| compound | symmetry | case | method | remark | result | experimental value |
|---|---|---|---|---|---|---|
| Hf6TaNbC8 | C2/m | - | SevenNet-0 (machine-learned potential) | - | lowest zone-center optical phonon frequency (negative if imaginary) 81.60 cm-1 | - |
| Ni2AgSn | F-43m | - | PBE | - | D(E) averaged from about 0.2 eV below to about 0.2 eV above E_F 0.630 states/eV per atom; mean magnitude of the group velocity on the Fermi surface 5.640 10⁵ m/s | - |
| InGaTe2 | I222 | - | PBE | - | maximum distance from Te to its first-shell neighbors 2.851 angstrom | - |
| RbLiTa2O6 | Fm-3m | at 10 gigapascals | AM05 | - | CBM effective mass 0.37 m₀ | - |
| Co2PdNi | Cmmm | - | PW91 | - | D(E) averaged from about 0.2 eV below to about 0.2 eV above E_F 1.086 states/eV per atom; mean magnitude of the group velocity on the Fermi surface 3.215 10⁵ m/s; spin polarization ratio near the Fermi energy -74.21 %; maximum local spin moment 1.797 μ_B | - |
| ordered Sn0.125Si0.875 | Amm2 | biaxial ε_∥ = -1%, (001) plane | CHGNet 0.3.0 (machine-learned potential) | without LO-TO splitting | highest optical phonon frequency at Γ 380 cm-1 | - |
| WC | Cmcm | - | PBEsol | - | D(E) averaged from about 0.2 eV below to about 0.2 eV above E_F 0.424 states/eV per atom; mean magnitude of the group velocity on the Fermi surface 7.115 10⁵ m/s | - |
| ilmenite-type MnGeO3 | R-3 | - | r2SCAN | - | maximum local spin moment 4.507 μ_B | ordered moment 4.6 μB (for Mn, at 4.2 K, by neutron diffraction, on a powder) |
| hexagonal La2O3 | P-3m1 | - | PBE | - | low-frequency dielectric constant 30.1 | static permittivity 30 (hexagonal) |
| ordered W0.5Mo0.5O2 | P-3m1 | - | PBE+D3(BJ) | - | bulk modulus B_0 106 GPa | - |
| NbSiAs | P4/nmm | - | AM05 | - | calculated energy gap 0.00 eV | band gap 0 eV (PbFCl type, a metal, no gap) |
| Pb2TiSnO6 | P4/mmm | - | MACE-MPA-0 (machine-learned potential) | - | elastic constant C44 80.18 GPa; Poisson's ratio (Voigt–Reuss–Hill average) 0.285; aggregate compressional wave velocity V_P 5.628 km s⁻¹; polycrystalline shear wave velocity 3.086 km s⁻¹; Θ_D (elastic) 432.9 K | - |
| ZrSn3S8 | R-3m | uniaxially strained by +3.6% along [0001], zero transverse strain | PBEsol | - | mean nearest-neighbor separation 2.579 angstrom; minimum first-shell coordination distance d_min of Zr 2.598 angstrom; maximum distance from Zr to its first-shell neighbors 2.598 angstrom | - |
| ordered GaSe0.75S0.25 | P3m1 | biaxial ε_∥ = -4.5%, (0001) plane | rev-vdW-DF2 | - | mean atomic volume 22.6 A^3/atom | - |
| KBiGe2O6 | I-42m | - | PBEsol | - | CBM effective mass 0.58 m₀ | - |
| NiAu2Sn | F-43m | - | MACE-MPA-0 (machine-learned potential) | - | ΔH_f 0.01 eV atom⁻¹ | - |
| SrCa3Hg2Sn2 | P-4m2 | under uniaxial strain of +3% in the [001] direction | WC | doubtful: the gap is so narrow that the bands may be crossed or inverted | calculated lowest direct bandgap 0.159 eV | - |
| Ru4RhCo3 | Pmm2 | biaxial ε_∥ = -1%, (001) plane | PBEsol | - | mean atomic volume 12.1 A^3/atom | - |
| NbWS3Se | C2/m | +1.5% biaxial (100) strain at constant perpendicular cell length | GFN1-xTB (tight binding) | doubtful: the cells may differ in a second way, such as a distortion that only some of them made, so their differences needn't come from the stated change | D(E) averaged from about 0.4 eV below to about 0.4 eV above E_F 0.564 states/eV per atom; strain energy E_s 3.895 meV/atom | - |
| MgCr2P4O14 | P-1 | - | PBE+U | - | maximum local spin moment 2.940 μ_B | - |
| ordered Mg0.5Zn0.5Se | R-3m | under uniaxial strain of +2% in the [0001] direction | HSE06@PBE | - | calculated energy gap 1.01 eV | - |
| alpha-berlinite (AlPO4) | - | - | PBE | - | ΔH_f -2.62 eV atom⁻¹ | formation enthalpy -1733.9 kJ/mol (berlinite, single crystal, 298 K) |
| W3Ti4MoSi8 | Pm | +1.6% biaxial (010) strain at constant perpendicular cell length | rev-vdW-DF2 | - | D(E) averaged from about 0.4 eV below to about 0.4 eV above E_F 0.669 states/eV per atom | - |
| Li2BiAsO6 | R3 | - | MACE-MPA-0 (machine-learned potential) | - | elastic constant C44 7.89 GPa; Poisson's ratio (Voigt–Reuss–Hill average) 0.335 | - |
| TiMoVN3 | Imm2 | - | PET-OMat-S (machine-learned potential) | - | lowest zone-center optical phonon frequency (negative if imaginary) -196.4 cm-1 | - |
| L12 Fe3Ga | Pm-3m | - | PBE | - | elastic constant C12 158.0 GPa; elastic constant C44 119.6 GPa; maximum local spin moment 2.377 μ_B; Poisson's ratio (Voigt–Reuss–Hill average) 0.344 | Fe3Ga (Fm-3m): ordered moment 1.5 μB (for Fe, 298 K, site A) |
| Ag5NiSn2 | Pmm2 | +2.4% uniaxial strain along [001] | RPBE | doubtful | strain energy E_s 1.949 meV/atom | - |
| GeV4C4Sn | Imm2 | - | PBE | - | magnetic moment per atom 0.24 μB per atom | - |
| MnI2 | P4/mmm | - | PBE+D3(BJ) | not the ground state | crystallographic density D_x 4.050 g/cm^3; mean nearest-neighbor separation 2.727 angstrom; unit cell dimension a 5.455 angstrom; Mn-site bond length averaged over the 4 nearest neighbours 2.727 angstrom | MnI2 (P-3m1): density 5 g/cm³ (given as specific gravity) |
| NaCl-type SnAs | - | - | LDA | - | mean atomic volume 22.7 A^3/atom | - |
| CdGePAs | R3m | at 2 gigapascals | PBE+D3(BJ) | - | unit cell dimension a 4.063 angstrom; unit-cell edge length c 19.76 angstrom; crystallographic density D_x 5.129 g/cm^3; mean nearest-neighbor separation 2.376 angstrom; Cd-site bond length averaged over the 3 nearest neighbours 2.445 angstrom | - |
| Cu2SnP2Cl2 | Fmm2 | - | PET-OMat-S (machine-learned potential) | - | lowest zone-center optical phonon frequency (negative if imaginary) -25.29 cm-1 | - |